{"formula": "zinc blende indium arsenide", "sg": "F-43m", "case": "uniaxially strained by +1.5% along [111]", "lab value": "unstrained InAs (F-43m): volume 27.79 Å³/atom (diffraction)", "xc": "PET-OMat-S (machine-learned potential)", "volume per atom [Å^3/atom]": 30}
{"formula": "Mn3AlC", "sg": "Pm-3m", "xc": "r²SCAN", "volume per atom [Å^3/atom]": 12}
{"formula": "BaSrZr2O6", "sg": "Imm2", "case": "uniaxially strained by -1.2% along [001]", "xc": "PBE", "volume per atom [Å^3/atom]": 15}
{"formula": "wurtzite zinc selenide", "sg": "P63mc", "lab value": "volume 22.39 Å³/atom (diffraction)", "xc": "PBE", "volume per atom [Å^3/atom]": 24}
{"formula": "Eu3In3Bi4", "sg": "I-43d", "xc": "PBE+U", "volume per atom [Å^3/atom]": 34}
{"formula": "SrCaSn2O6", "sg": "P4/mmm", "xc": "rigid-ion Morse (force field)", "volume per atom [Å^3/atom]": 13}
{"formula": "alpha-ThSi2-type strontium disilicide", "case": "+1.5% isotropic strain within the (001) plane", "lab value": "unstrained SrSi2 (I41/amd): volume 22.63 Å³/atom (diffraction)", "xc": "PBEsol", "volume per atom [Å^3/atom]": 23}
{"formula": "KY2CuS4", "sg": "Cmcm", "case": "-0.5% isotropic strain within the (001) plane", "lab value": "unstrained KY2CuS4 (Cmcm): volume 22.50 Å³/atom (diffraction)", "xc": "PBEsol", "volume per atom [Å^3/atom]": 22}
{"formula": "TiNb2TaO8", "sg": "Pm", "case": "+2.4% biaxial strain in the (010) plane", "xc": "PBE", "volume per atom [Å^3/atom]": 12}
{"formula": "Pt2Ni6GeSi7", "sg": "Pm", "case": "at 15 GPa", "xc": "r²SCAN", "volume per atom [Å^3/atom]": 12}
{"formula": "AsSbNP", "sg": "P3m1", "xc": "PBE+D3(BJ)", "volume per atom [Å^3/atom]": 20}
{"formula": "BaNi2As2", "sg": "C2/m", "case": "+2.4% biaxial strain in the (001) plane", "xc": "PBEsol", "volume per atom [Å^3/atom]": 20}